| compound | space group | case | measured | method | remark | result |
|---|---|---|---|---|---|---|
| K2CaMgAs2 | No. 115 | - | - | vdW-DF-cx | - | formation energy -0.86 eV/atom |
| Sr2ZnSbBi | No. 59 | - | - | PET-OMAD-S+D3(BJ) (machine-learned potential) | - | formation energy -0.79 eV/atom |
| KNaLi2Se2 | No. 99 | - | - | HSE | - | unit-cell parameter a 4.349 Å; length of lattice vector c 7.142 Å; ρ 2.876 g cm⁻³; average nearest-neighbor distance ⟨d_NN⟩ 2.790 Å |
| CrIr3 | No. 221 | +1% uniaxial strain along [111] | - | SCAN | - | magnetization M 0.36 μ_B/atom |
| InGa2B2As5 | Imm2 | - | - | HLE16 | - | CBM effective mass 0.07 m_0 |
| LaCuGa2Al | I-4m2 | on the lattice of LaAgGa2Al | - | r²SCAN | - | ρλ product along [001] 25.48 10⁻¹⁶ Ω m² |
| GaSb4P2As3 | Imm2 | - | - | DFT-LDA | - | density of states N(E) averaged over approximately E_F ± 0.2 eV 0.329 states/eV per atom |
| Ag2HgBr2I2 | No. 1 | - | - | PBEsol+D3(BJ) | - | directionally averaged hole effective mass (harmonic mean) 0.570 m_0 |
| Ag2Zn | No. 139 | +2.4% biaxial strain in the (100) plane | - | optB88-vdW | - | cell volume per atom 17.3 Å³/atom |
| ScTiAl6 | No. 123 | - | - | PBEsol+SOC | - | density of states N(E) averaged over approximately E_F ± 0.2 eV 0.370 states/eV per atom |
| GdAgGa2Al | I-4m2 | - | - | PET-OMat-S (machine-learned potential) | - | G_VRH 43.14 GPa; E_Hill 108.8 GPa; c11 122.3 GPa; c12 40.85 GPa; c13 55.31 GPa; c33 139.0 GPa |
| KCa2TaO5 | No. 71 | - | - | vdW-DF3-opt2 | without LO-TO splitting | highest-frequency Γ mode without LO–TO splitting 731 cm^-1 |
| CdSn4O5 | No. 119 | on the lattice of CdZn4O5 | - | r²SCAN | - | lowest zone-center optical phonon frequency (negative if imaginary) -283.4 cm^-1 |
| CaInI3 | No. 63 | - | - | GW (G0W0@HSE06) | - | computed VBM–CBM gap 4.48 eV |
| anti-CdI2-type Ti2O | - | +3% shear strain between [11-20] and [1-100] | - | r²SCAN | - | lowest zone-center optical phonon frequency (negative if imaginary) 163.0 cm^-1 |
| reidite (ZrSiO4) | No. 88 | at 15 GPa | ZrSiO4 (I41/a) at ambient pressure: volume 9.81 Å³/atom (diffraction) | GGA-PBEsol | - | cell volume per atom 9.3 Å³/atom |